Calculated properties

Q: What does PBE+D3(BJ) give for TiSnS2Se2 in P2/m?
A: The E_f is -0.78 eV per atom.

Q: What does GGA-PBE give for PbTi2SnS6 in P4/mmm?
A: The cell volume per atom is 21.5 Å^3/atom.

Q: What does r²SCAN give for wurtzite InN in P63mc (+0.75% uniaxial strain along [1-100])?
A: The mean ε_trans is -0.237 %.

Q: What does r²SCAN give for ZrNbCN in P4/mmm?
A: The E_f is -1.29 eV per atom.

Task: estimate the r²SCAN result for Na2Ni3VO8 in Pc.
Answer: net magnetization 0.21 μB per atom

Task: estimate the GGA-PBEsol result for NiMo2 in I4/mmm (on the lattice of TiMo2).
Answer: mean nearest-neighbour distance 2.678 Å and mean bond length between the Ni site and its 8 nearest neighbours 2.743 Å

Task: estimate the LDA result for a sheet of WS2 (+1.5% uniaxial strain along a shortest lattice vector).
Answer: ionisation energy 5.87 eV

Task: estimate the GGA-PBE result for In6N5P in Cm.
Answer: crystallographic density Dx 6.226 g/cm^3, mean nearest-neighbour distance 2.219 Å, length of lattice vector a 13.57 Å, cell parameter along the b axis 3.678 Å, length of lattice vector c 8.759 Å and β (conventional cell) 105.4 °

Task: estimate the r²SCAN result for TaNb2AsO10 in Pm.
Answer: cell volume per atom 15.3 Å^3/atom

In experiments on unstrained SiO2 (high quartz, P6222), a = 4.999, c = 5.457 Å. In experiments on unstrained SiO2 (β-quartz, P6222), the density is 2.53 g/cm³ (high-temperature form).
Task: estimate the GGA-PBEsol result for SiO2 in P6_222 ((0001) biaxial strain, ε = -1%).
Answer: length of lattice vector a 5.035 Å, length of lattice vector c 5.633 Å, crystallographic density Dx 2.420 g/cm^3, mean nearest-neighbour distance 1.614 Å, shortest O–neighbor distance in the first coordination shell 1.614 Å and longest O bond length in the first coordination shell 1.614 Å

Task: estimate the SCAN result for Ga2Al2N3Sb in Pm.
Answer: near-Fermi-level density of states (DOS, window half-width ≈ 0.2 eV) 0.229 states/eV per atom

Task: estimate the MACE-MPA-0 (machine-learned potential) result for ordered Ge0.75Si0.25O2 in Pmm2.
Answer: E_f -2.02 eV per atom

Task: estimate the GGA-PBEsol result for δ3-MoN.
Answer: near-Fermi-level density of states (DOS, window half-width ≈ 0.4 eV) 0.398 states/eV per atom

Task: estimate the GGA-PBEsol result for IrCu in P-6m2 (+2.25% biaxial strain in the (0001) plane) (remark: without LO-TO splitting).
Answer: highest-frequency Γ mode without LO–TO splitting 250 cm^-1

Experiment gives OsS2 (Pa-3) a volume of 14.79 Å³/atom (diffraction).
Q: What does PET-MAD-S 1.6 (machine-learned potential) give for pyrite-type OsS2 in Pa-3?
A: The cell volume per atom is 15.0 Å^3/atom.

Task: estimate the PET-MAD-S 1.6 (machine-learned potential) result for InGaAlP3 in P3m1.
Answer: K0 75 GPa

Task: estimate the LDA result for TaSF2 in P4/mmm ((001) biaxial strain, ε = +1%).
Answer: near-Fermi-level density of states (DOS, window half-width ≈ 0.2 eV) 0.440 states/eV per atom, mean Fermi velocity ⟨vF⟩ 5.245 10⁵ m/s, E_strain 3.805 meV/atom and avg. in-plane stress (+ = tension) 3.059 GPa

Q: What does GGA-PBE give for Li8MgCo4Hg3 in P-42m?
A: The E_f is 0.10 eV per atom.

Q: What does PBE+D2 give for TiMoN2 in P-6m2?
A: The near-Fermi-level density of states (DOS, window half-width ≈ 0.2 eV) is 0.336 states/eV per atom and the mean Fermi velocity ⟨vF⟩ is 2.127 10⁵ m/s.

Task: estimate the MACE-MPA-0 (machine-learned potential) result for Ge11C in P3m1.
Answer: lowest q = 0 optical phonon frequency ν_opt (minus sign if imaginary) 37.37 cm^-1

In the lab, unstrained Ga2Se3 (β, Cc) shows a band gap of 1.98 eV (300 K, electrical).
Task: estimate the HSE06@PBE result for beta-Ga2Se3 in Cc ((001) biaxial strain, ε = -1.5%).
Answer: calculated bandgap 2.00 eV

Task: estimate the SevenNet-l3i5 (machine-learned potential) result for LiAlFe4Se8 in F-43m.
Answer: E_f -0.40 eV per atom

Q: What does PET-OMAD-S (machine-learned potential) give for MgNi2AgGe2 in Pmn21 (+2.25% shear strain between [100] and [010])?
A: The E_strain is 0.211 meV/atom and the σ_shear is 0.205 GPa.

Q: What does optB88-vdW give for W3MoSe8 in Pmm2 (+1.5% biaxial strain in the (010) plane)?
A: The calculated direct band gap is 1.257 eV.

Experiment gives unstrained BaTiO3 (tetragonal, P4mm) a band gap of 3.3 eV.
Q: What does HSE give for rhombohedral BaTiO3 in R3m ((0001) biaxial strain, ε = +1.6%)?
A: The calculated bandgap is 4.13 eV.

Task: estimate the GGA-PBEsol result for InGaAl2Sb4 in Pm (uniaxial [001] strain of -1%).
Answer: longest Al bond length in the first coordination shell 2.700 Å and mean ε_trans 0.272 %

Q: What does SCAN give for In2GaAs3 in P6_3mc (remark: doubtful: it includes the strain energy of another functional's geometry)?
A: The relative energy vs. the P3m1 ordering with 33% heteroatomic pairs is -0.088 meV/atom.

When GaP0.5As0.5 (alloy, F-43m) is measured, the band gap is 2.05 eV.
Q: What does GW (G₀W₀@PBE) give for ordered GaP0.5As0.5 in P3m1?
A: The calculated bandgap is 1.56 eV.

Q: What does PBE+U give for Cd3Cr2O7 in Cmcm?
A: The cell volume per atom is 11.8 Å^3/atom.

Task: estimate the r²SCAN result for Ge2CO6 in C222 (remark: doubtful).
Answer: harmonic average of the effective mass of holes over crystal directions 3.367 mₑ

Task: estimate the GGA-PBEsol result for SnTi2O6 in C2 ((001) biaxial strain, ε = +0.5%).
Answer: length of lattice vector a 9.910 Å, cell parameter along the b axis 5.585 Å, length of lattice vector c 6.166 Å, crystallographic density Dx 3.021 g/cm^3, mean nearest-neighbour distance 1.819 Å and shortest Ti–neighbor distance in the first coordination shell 1.803 Å

As measured, Fe (Im-3m) has a C11 of 237 GPa (bcc, 250 K), a C12 of 141 GPa (α, bcc, single crystal, 298 K) and a C44 of 117 GPa (bcc).
Q: What does GGA-PBE give for bcc Fe?
A: The second-order elastic constant C11 is 268.5 GPa, the second-order elastic constant C12 is 143.9 GPa and the second-order elastic constant C44 is 97.11 GPa.